Computed values

With mBEEF, we obtain for Zr2AlO (P63/mmc) (remark: doubtful: it includes the strain energy of another functional's geometry) a ΔHf of -1.53 eV/atom. With PBEsol, we obtain for tetragonal Ru1 V1 W4 (P4/mmm) a frequency of the lowest Γ-point optical mode (negative values denote imaginary frequencies) of 83.28 cm⁻¹. With r2SCAN+D4, we obtain for KCuCl2 (I-42d) (+0.75% biaxial strain in the (001) plane) an E_strained − E_unstrained of 0.504 meV per atom and a mean in-plane normal stress in the tension-positive convention of 0.455 GPa. Calculations on tetragonal Al1 As2 Ga2 P1 (I-4m2) (under uniaxial strain of +3% in the [100] direction) with r²SCAN yield a static dielectric constant ε0 of 12.0. With optB86b-vdW, we obtain for monoclinic Bi1 In1 Sb2 Te6 (Cm) (remark: doubtful: it includes the strain energy of another functional's geometry) a ΔHf of -0.17 eV/atom. With LDA, we obtain for orthorhombic Ba1 N6 (Fddd) a calculated band gap of 3.55 eV. Calculations on tetragonal Cu1 Ni1 Zn2 (P4/mmm) with HSE06 yield a ΔHf of -0.17 eV/atom. Calculations on cubic Au1 Ta1 Zn2 (Fm-3m) with r²SCAN yield a theoretical density of 13.62 g/cm3, an average nearest-neighbour interatomic distance of 2.721 angstrom, an a-axis length of 6.283 angstrom and a mean distance between the tantalum site and the 8 closest atoms of 2.721 angstrom. Calculations on rhombohedral F6 Hf1 Mn1 (R-3) with AM05 (remark: doubtful) yield a hole effective mass (harmonic mean over directions) of 1.816 m_e. Calculations on tetragonal Al1 Ge1 Na1 O4 (I-4) (using the NaGaGeO4 cell parameters) with r²SCAN yield a static dielectric constant ε0 of 6.0. Calculations on Be2GeSiP4 (I-4) with PBEsol yield a C13 of 60.04 GPa, a C33 of 163.6 GPa, a C44 of 82.10 GPa, a Poisson's ratio (Voigt–Reuss–Hill average) of 0.209, a longitudinal sound velocity vl (polycrystalline) of 7.851 km/s and a polycrystalline transverse sound velocity of 4.762 km/s. Calculations on rhombohedral Ba2 Cu1 Zn1 (R3m) (pressurized to 3 GPa) with r2SCAN+D3(BJ) yield an average volume per atom of 29.9 Å3/atom. With MS2, we obtain for rhombohedral Al1 Cd1 Sb1 Se1 (R3m) a calculated band gap of 0.95 eV. With r2SCAN+SOC, we obtain for tetragonal Cu2 Mg3 Rh1 (P4/mmm) an electronic density of states near the Fermi level (within about 0.2 eV) of 0.317 states/eV per atom. With r²SCAN, we obtain for orthorhombic Au1 Sr2 (Pnnm) an average volume per atom of 41.5 Å3/atom. With PBEsol, we obtain for hexagonal Al1 In1 Sc4 (P-6m2) (shear strain of +1.5% between the [0001] and [1-100] directions) a frequency of the lowest Γ-point optical mode (negative values denote imaginary frequencies) of 77.30 cm⁻¹. With rigid-ion Morse (force field), we obtain for orthorhombic O2 Sr1 Zn1 (Pnma) (pressurized to 8 GPa) an average volume per atom of 12.8 Å3/atom. In experiments on O2 Sr1 Zn1 (Pnma) at ambient pressure, the volume is 13.90 Å³/atom (diffraction). With r²SCAN, we obtain for hexagonal N3 Nb2 Ti1 (P63/mmc) an electronic density of states near the Fermi level (within about 0.4 eV) of 0.354 states/eV per atom. Calculations on tetragonal Au1 Pd1 Ti1 (I4mm) (biaxial ε∥ = -0.5%, (110) plane) with PET-OMAD-S (machine-learned potential) (remark: without LO-TO splitting) yield a highest optical phonon frequency at Γ of 220 cm⁻¹. With SCAN, we obtain for cubic In1 Mg1 Pt2 (Fm-3m) (remark: doubtful: it includes the strain energy of another functional's geometry) a ΔHf of -0.77 eV/atom. With PBEsol+D3(BJ), we obtain for tetragonal Hg1 Se1 Te4 Zn4 (I-4) (remark: doubtful: it includes the strain energy of another functional's geometry) a ΔHf of -0.29 eV/atom. Calculations on chalcopyrite BeSnAs2 with PET-OMAD-S (machine-learned potential) yield a C44 of 46.87 GPa, a Poisson's ratio (Voigt–Reuss–Hill average) of 0.260, a longitudinal sound velocity vl (polycrystalline) of 4.609 km/s, a polycrystalline transverse sound velocity of 2.627 km/s and an elastic Debye temperature θD of 310.6 K. With r²SCAN, we obtain for Zn2SnSiAs4 (I-42m) (-0.8% biaxial strain in the (001) plane) (remark: without LO-TO splitting) a highest optical phonon frequency at Γ of 413 cm⁻¹. With LDA, we obtain for Pt3Al (Pm-3m) (-2.25% uniaxial strain along [111]) an average volume per atom of 14.1 Å3/atom.